CdF2(110)/CdP2(110) junction, fit 2 by r2SCAN+rVV10 => work of separation per unit area 0.921 J/m², shortest nearest-neighbour distance across the interface 2.28 angstrom, dipole-induced potential shift at the interface -0.420 eV
Pm-3m NbRh3(110) on Pmc21 AlGaN2(100) [wurtzite (11-20)] by r2SCAN+rVV10 with HSE06 band edges (remark: this method failed a lab check: a barrier's change between two metals on one substrate) => Ec − EF at the interface 2.09 eV, EF − Ev at the interface 2.30 eV
V2CrC3 (P-6m2) by r²SCAN => formation energy -0.15 eV per atom
TaIr6Ga (Fm-3m), (111)-oriented surface by r²SCAN => γ_surf 2.40 J/m²
Ti(10-11)/ilmenite-type CaSnO3(01-12) Schottky contact by r2SCAN+rVV10 with HSE06 band edges (remark: this method failed a lab check: a barrier's change between two metals on one substrate) => Ec − EF at the interface 0.527 eV, EF − Ev at the interface 4.28 eV
ferroelectric orthorhombic ZrO2(210)/Si2N2O(100) junction, fit 3 by r2SCAN+rVV10 => shortest nearest-neighbour distance across the interface 1.68 angstrom
P63/mmc Co(0001) on Fm-3m HgF2(111) by r2SCAN+rVV10 => shortest nearest-neighbour distance across the interface 2.02 angstrom, dipole-induced potential shift at the interface -1.38 eV
TiO2(100) [P4_2/mnm]/As2SO6(001) junction by r2SCAN+rVV10 => work of separation per unit area 0.375 J/m², shortest nearest-neighbour distance across the interface 2.25 angstrom, dipole-induced potential shift at the interface 0.892 eV
c-BN by HSE => calculated lowest direct bandgap 10.59 eV [measured: BN (hexagonal (layered), P63/mmc): smallest direct gap 6.42 eV (film, 300 K, photocurrent excitation spectroscopy)]
MgO2H2(0001)/MgCl2(0001) heterointerface by r2SCAN+rVV10 with HSE06 band edges => ΔEv (MgO2H2 relative to MgCl2) 3.43 eV, ΔEc (MgO2H2 relative to MgCl2) 2.97 eV
Pm-3m KTaO3(110) on P4mm BaTiO3(110), fit 2 by r2SCAN+rVV10 with HSE06 band edges => ΔEv (KTaO3 relative to BaTiO3) -0.159 eV, ΔEc (KTaO3 relative to BaTiO3) -0.0133 eV
Hf2RuZn (Fm-3m) by r²SCAN => shear elastic modulus 55 GPa, E 149 GPa
ScCuSn (P6_3mc) by r2SCAN+rVV10 => bulk modulus 96 GPa
Fm-3m ThP(100) on Cmce Ba5Sb4(100) by r2SCAN+rVV10 (remark: this method failed a lab check: work of separation) => work of separation per unit area 0.898 J/m²
Pd(100)/NbGa3(001) junction by r2SCAN+rVV10 => work of separation per unit area 4.77 J/m², shortest nearest-neighbour distance across the interface 2.57 angstrom, Φ(Pd) − Φ(NbGa3) 0.584 eV
MoSSe on Mo0.5W0.5Se2 by r2SCAN+rVV10 with HSE06 band edges (remark: this method failed a lab check: barrier for holes) => ΔEv (Mo0.5W0.5Se2 relative to MoSSe) 0.161 eV
DyB2C (P4_2/mbc) by r²SCAN => mean atomic volume 10.7 Å3/atom
Mo2C(101)/BaSnF6(11-20) junction by r2SCAN+rVV10 (remark: this method failed a lab check: work of separation) => work of separation per unit area 0.977 J/m²
HfMo2(110)/rhombohedral LaAlO3(11-20) junction by r2SCAN+rVV10 => shortest nearest-neighbour distance across the interface 1.99 angstrom, dipole-induced potential shift at the interface 0.592 eV
TiAlN2(001) [rock salt (100)]/GaF3(11-20) junction by r2SCAN+rVV10 => shortest nearest-neighbour distance across the interface 1.75 angstrom, dipole-induced potential shift at the interface -3.59 eV
bcc W(111)/hexagonal BN(0001) junction by r2SCAN+rVV10 => shortest nearest-neighbour distance across the interface 2.38 angstrom, dipole-induced potential shift at the interface 1.01 eV
L12 YIn3 by r²SCAN => mass per unit volume 7.33 g/cm³, decomposition energy (negative if stable) -96 meV/atom, cohesive energy 3.36 eV per atom, electronic DOS g(EF) 0.49 per eV per atom
Na2S(111)/Li2Te(111) heterointerface by r2SCAN+rVV10 with HSE06 band edges => ΔEv (Na2S relative to Li2Te) -0.972 eV, ΔEc (Na2S relative to Li2Te) -0.306 eV
Sn(110)/AlN(0001)B junction, fit 3 by r2SCAN+rVV10 => shortest nearest-neighbour distance across the interface 2.20 angstrom